First-principles data

Within GW (G0W0 from PBE), rhombohedral AlInO3 in R-3 is found to have a theoretical lowest direct bandgap of 4.582 eV.

orthorhombic Rb2Se3 in Cmc21 was studied in HSE06@PBE, where its theoretical lowest direct bandgap equals 1.470 eV.

Within HSE06, cubic perovskite barium metatitanate (starting from the Pm-3m structure) is found to have a theoretical lowest direct bandgap of 3.227 eV. When it is measured, the band gap is 3.41 eV (thermal gap from high-temperature equilibrium conductivity (above 600 C), conductivity minimum vs PO2).

trigonal S2Se4Sn3 in P3m1 was studied in HSE06, where its theoretical lowest direct bandgap equals 1.603 eV.

Within HSE06@PBE, monoclinic AsGa4PSb2 in Cm is found to have a theoretical lowest direct bandgap of 0.893 eV.

Within LDA, orthorhombic chromous orthosilicate in Fddd (uniaxial strain ∥ [001]: -3%) is found to have a theoretical lowest direct bandgap of 1.536 eV.

Within PBE, rhombohedral Ag7LiO4 in R-3m is found to have a theoretical lowest direct bandgap of 0.454 eV.

Within PBEsol+SOC, rock-salt lead monoselenide (remark: doubtful: the gap is so narrow that the bands may be crossed or inverted) is found to have a theoretical lowest direct bandgap of 0.051 eV. When it is measured, the smallest direct gap is 0.29 eV (rocksalt, 300 K, direct).

Within HSEsol, trigonal AlGa2N3 in P3m1 ((0001) plane strained biaxially by +2%) is found to have a theoretical lowest direct bandgap of 3.361 eV. Experimentally, AlGa2N3 (alloy, P63mc) has a band gap of 4.09 eV (film, photoluminescence peak).

Within revTPSS, rhombohedral Ba2ClP in R-3m ((10-10) plane strained biaxially by -1.5%) is found to have a theoretical lowest direct bandgap of 0.992 eV.

BaSrHfTiO6 in Pmm2 (-4.5% biaxial strain in the (001) plane) was studied in GW (G0W0 from PBE), where its theoretical lowest direct bandgap equals 4.767 eV.

Within PBEsol, β-hafnium molybdate in C2/c ((001) plane strained biaxially by -2%) is found to have a theoretical lowest direct bandgap of 2.941 eV.

Within HSE06@PBE, trigonal AlGaSb2 in P3m1 (uniaxial strain ∥ [1-100]: +0.5%) is found to have a theoretical lowest direct bandgap of 0.786 eV.

Within SCAN, tetragonal HfO2PbS in P4/mmm (external pressure of 12 GPa) is found to have a theoretical lowest direct bandgap of 1.372 eV.

tetragonal Br2Ca4NSb in I-4m2 (external pressure of 3 GPa) was studied in PBEsol, where its theoretical lowest direct bandgap equals 1.346 eV.

Hf3ZrO8 in P-42m was studied in HSE06@PBE, where its theoretical lowest direct bandgap equals 6.460 eV.